CuAs7PS7Cl (P21/c): theory against experiment

Volume
- expt.: 24.95 Å³/atom (123 K, diffraction)
- calculated, r2SCAN+rVV10: 25.16 Å³/atom